Formula, Symmetry, Case, Theory, Remark, Result, experiment
Co2SiGe, "Pmc21, orthorhombic", -0.8% axial strain in the [100] direction, PBE, -, a 3.021 angstrom; unit cell dimension b 6.098 angstrom; length of lattice vector c 5.386 angstrom; density 7.316 g/cm^3; mean distance to the closest neighbouring atom 2.310 angstrom; minimum distance from Ge to its nearest neighbors 2.334 angstrom, -
L12 Pt3Pb, Pm-3m, -, PBEsol, -, mean density of states in a window of roughly ±0.2 eV centred on EF 0.284 states/eV per atom; average Fermi velocity 3.047 10⁵ m/s; Voigt–Reuss–Hill shear modulus 51.68 GPa; Hill-averaged Young's modulus 143.0 GPa; second-order elastic constant C11 255.2 GPa; second-order elastic constant C12 180.6 GPa, -
GeSiO4, "P21/c, monoclinic", "(010) biaxial strain, ε∥ = +2.4%, ε⊥ = 0", PBE, -, mean distance to the closest neighbouring atom 1.825 angstrom; minimum distance from Si to its nearest neighbors 1.794 angstrom; longest Si bond length in the first coordination shell 1.903 angstrom, -
GeSi11, "Pmm2, orthorhombic", +1% axial strain in the [010] direction, PBEsol, -, hole effective mass mh* harmonically averaged over directions 0.210 mₑ; total energy per atom referenced to zero strain 1.022 meV/atom; uniaxial stress σ (positive in tension) 1.567 GPa, -
Ti2CN, "P4/mmm, tetragonal", (100)-plane biaxial strain: +0.5%, PET-OMat-S (machine-learned potential), -, "total energy per atom referenced to zero strain 0.804 meV/atom; average in-plane normal stress (+ tensile, − compressive) 2.617 GPa", -
MnZn6O8, "Fm-3m, cubic", -, PET-OMat-S (machine-learned potential), -, lowest zone-center optical phonon frequency (negative if imaginary) 72.54 1/cm, -
orthorhombic BaI2, -, -, PBE, -, density 4.923 g/cm^3; mean distance to the closest neighbouring atom 3.543 angstrom; a 8.971 angstrom; unit cell dimension b 5.428 angstrom; length of lattice vector c 10.84 angstrom; average first-shell bond length around the I site 3.576 angstrom, "density = 5.15 g/cm³ (printed as specific gravity), a = 8.922, b = 5.304, c = 10.695 Å (quoted from Brackett et al., on the paper's own axes)"
Ge4STeSe2, "Pm, monoclinic", -, PBE0@PBE, -, calculated Eg (direct) 1.848 eV, -
InLiI4, "P-3m1, trigonal", -, MACE-MPA-0 (machine-learned potential), doubtful: it includes the strain energy of another functional's geometry, E_f -0.68 eV/atom, -
FeRuBi2O6, "R3, rhombohedral", -, AM05, -, magnetic moment per atom 0.38 μ_B/atom, -
SnOS, P213, -, r2SCAN, -, Voigt–Reuss–Hill shear modulus 21.45 GPa; Hill-averaged Young's modulus 60.58 GPa; second-order elastic constant C11 142.6 GPa; second-order elastic constant C12 100.7 GPa; second-order elastic constant C44 21.79 GPa, -
Y2GaBP4, "Pm, monoclinic", -, optB88-vdW, -, mean density of states in a window of roughly ±0.2 eV centred on EF 0.136 states/eV per atom, -